compound; symmetry; system; functional; remark; result; experiment
4H-SiC; -; substitutional As on the Si site neighboring a vacant Si site; HSE06 hybrid DFT; "As_Si–v_Si(+1) can rearrange into a lower defect; As_Si–v_Si can rearrange into a lower defect; shallow levels aren't counted"; highest thermodynamically stable charge state 1 e; -
GdAg2Si2; I4/mmm; (001) surface, ending in 2 Ag over Si and, on the other side, ending in Si over Gd; r2SCAN meta-GGA; -; "average surface formation energy 1.31 J/m2; mean tensile surface stress averaged over in-plane directions 1.3 N/m"; -
K3BP2; C2/c; (11-1) facet, outermost layer K, subsurface P, from the bulk band edges; r²SCAN+rVV10; -; electron affinity (EA) 1.17 eV; -
Ga2TeS2; Cc; vacant Te site; r²SCAN+rVV10 with HSE06 band edges; further charges may be stable; PL band width W(300 K) for hole capture by the -2 state 0.32 eV; -
AgGaTe2; I-42d; Si on Ga's site, in the growth that favours it most; r²SCAN+rVV10 with HSE06 band edges; further charges may be stable; "formation energy at the VBM for charge state +1 0.00 eV; formation energy at the VBM for charge state 0 1.18 eV; formation energy at the VBM for charge state -1 2.24 eV"; -
zinc blende BP; -; -; r2SCAN meta-GGA; -; formation enthalpy -0.48 eV atom⁻¹; formation enthalpy = -115.5 kJ/mol (298 K, fluorine combustion calorimetry)
C17H17ClN2O3; P-1; vacant O site, Wyckoff site 2i, x = 0.36, y = 0.1, z = 0.65; r²SCAN+rVV10 with HSE06 band edges; Its formation energy is below zero at every Fermi level, so either the crystal takes up this defect in bulk, or a competing phase that would limit it isn't listed; "ZPL for capture of a valence-band hole (initial charge state -1) 2.90 eV; relaxation energy for hole capture in charge state -1 0.55 eV; average phonon energy ⟨ħω⟩ for hole trapping at a defect of charge -1 127 meV; classical hole capture barrier from the configuration coordinate diagram (initial charge -1) 2.51 eV; peak photon energy emitted if hole capture by the -1 charge state is radiative 2.35 eV; PL band width W(300 K) for hole capture by the -1 state 0.63 eV"; -
orthorhombic-I ZrO2; Pbca; Sc on Zr's site; HSE06 hybrid DFT; -; "(-/+) thermodynamic transition level above the valence band edge 1.14 eV; (-/+) thermodynamic transition level below the conduction band edge 4.24 eV"; -